Computed values

At the DFT (PBEsol) level, a (100) film of tellurium (about 11 Å thick, with S for the outermost Te) (remark: doubtful) shows a WF of 5.67 eV. At the DFT (PBEsol) level, a (010) slab of MoW (Pmm2) (15.6 Å film) shows a WF of 4.81 eV. According to DFT (PBEsol), a (110) slab of fct FePt (3.8 Å film) has a WF of 5.11 eV. According to DFT (PBE), a (110) slab of NiSiTa (F-43m) (7.9 Å film) has a WF of 4.81 eV. According to DFT (PBEsol), a (001) slab of columbium (Im-3m) (9.8 Å film) has a WF of 3.67 eV. Measurements on it find a work function of 4.02 eV (bcc, single crystal, (001) face). At the PW91 level, a (001) slab of nickel monoaluminide (P213) (9.3 Å film) shows a WF of 4.39 eV. Measurements on NiAl (CsCl structure (B2), Pm-3m) find a work function of 4.81 eV ((110) face, photoemission low-energy cutoff). According to DFT (PBE), a (11-20) slab of CHfNZr (R3m) (9.7 Å film) has a WF of 3.20 eV. At the BLYP level, a (110) film of NiZn (about 8 Å thick, with Pt for the outermost Zn) shows a WF of 5.06 eV.